Task: estimate the MVS result for SrO2 [I4/mmm] (at 6 GPa).
Answer: mean electron effective mass 0.58 m_e

Task: estimate the HSE06 result for PbSi₄O₉ [C2].
Answer: theoretical band gap 4.89 eV

Q: What does rev-vdW-DF2 give for WZrSe₄ [Cmm2]?
A: The volume is 22.8 Å³/atom.

Q: What does r2SCAN give for PbOsF₆ [R3̄]?
A: The largest spin moment on one atom is 1.207 μB.

Task: estimate the HSE06 result for Pt₃Ni₄Cu [I4/mmm].
Answer: net magnetic moment 0.52 μB/atom

Q: What does LDA give for Y₄PtAl₃ [Pmm2] (-4.5% (010) biaxial strain)?
A: The density of states within about 0.2 eV of the Fermi level is 0.877 states/eV per atom.

Task: estimate the LDA result for Ni₆Se [R3̄m].
Answer: density of states within about 0.2 eV of the Fermi level 1.194 states/eV per atom

Q: What does HSE06 give for Zr₄O₂SbS [P6̄m2] (keeping the Zr₄C₂SbS lattice)?
A: The theoretical band gap is 0.00 eV.

Task: estimate the rVV10 result for C₈H₁₄O₄ [P1] (-1% (010) biaxial strain) (remark: doubtful: the cell may not be fully relaxed).
Answer: theoretical smallest direct gap 4.990 eV

Q: What does MACE-MPA-0 (machine-learned potential) give for moissanite-6H (SiC)?
A: The bulk modulus is 218 GPa.
In experiments on SiC (P63mc), the bulk modulus is 230.2 GPa (6H, pressure derivative fixed at 4, XRD).

Q: What does r2SCAN give for InMgSb [R3m] (-2.4% (0001) biaxial strain)?
A: The density of states within about 0.2 eV of the Fermi level is 0.307 states/eV per atom, the energy relative to the unstrained cell is 6.331 meV/atom and the mean in-plane stress, positive in tension is -1.557 GPa.

Task: estimate the PBEsol result for Y₂Pt₅Si₂ [P4/mmm].
Answer: lowest optical phonon at the zone centre (negative if imaginary) 71.65 cm⁻¹

Q: What does SevenNet-l3i5 (machine-learned potential) give for PbGe₂Br₆ [C2/m]?
A: The shear modulus (Hill average) is 1.52 GPa, the Young's modulus (Hill average) is 3.67 GPa, the Poisson's ratio (Hill average) is 0.202, the longitudinal speed of sound in a polycrystal is 1.141 km/s, the transverse speed of sound in a polycrystal is 0.697 km/s and the elastic Debye temperature is 62.67 K.

Task: estimate the PBE0 result for CaC₄O₄ [I4₁/amd].
Answer: theoretical smallest direct gap 6.307 eV

Task: estimate the r2SCAN result for Hf₅MoRu₄ [P4/mmm].
Answer: formation energy -0.69 eV/atom

Task: estimate the LDA result for Hf3Zr3GeSi2 [P-62m] (on the lattice of Hf3Ti3GeSi2).
Answer: density of states within about 0.2 eV of the Fermi level 0.832 states/eV per atom

Q: What does mBEEF give for CoPS [Pca21]?
A: The median energy of the optical transitions is 3.920 eV.

Q: What does vdW-DF3-opt1 give for M'-type YTaO₄?
A: The theoretical band gap is 4.10 eV.
When YTaO4 (P2/c) is measured, the band gap is 5.1 eV (powder, absorption edge and luminescence excitation).

Task: estimate the HSE06 result for Ag₃Pd₃InSb [Imm2] (+2.4% (010) biaxial strain).
Answer: density of states within about 0.2 eV of the Fermi level 0.294 states/eV per atom, energy relative to the unstrained cell 9.290 meV/atom and mean in-plane stress, positive in tension 3.355 GPa

Task: estimate the r2SCAN result for Zr₃InN₂ [P6₃/mmc].
Answer: lattice constant a 3.258 Å, lattice constant c 20.39 Å, density 7.380 g/cm³, mean distance to the nearest neighbour 2.426 Å, shortest distance from Zr to its first shell of neighbours 2.286 Å and longest distance from Zr to its first shell of neighbours 2.292 Å

Task: estimate the PET-OMAD-S (machine-learned potential) result for Sr2SnO4 [P42/ncm] (+2.4% biaxial strain in the (001) plane).
Answer: volume 15.2 Å³/atom

Task: estimate the r2SCAN result for NpCo2 [Fd-3m] (+1.5% biaxial strain in the (001) plane).
Answer: net magnetic moment 0.66 μB/atom

Q: What does LDA give for PdInSn₄ [P4/mmm]?
A: The volume is 25.3 Å³/atom.

Task: estimate the HSE06+D3 result for Ti2Br3ClI2 [Pm].
Answer: volume 31.9 Å³/atom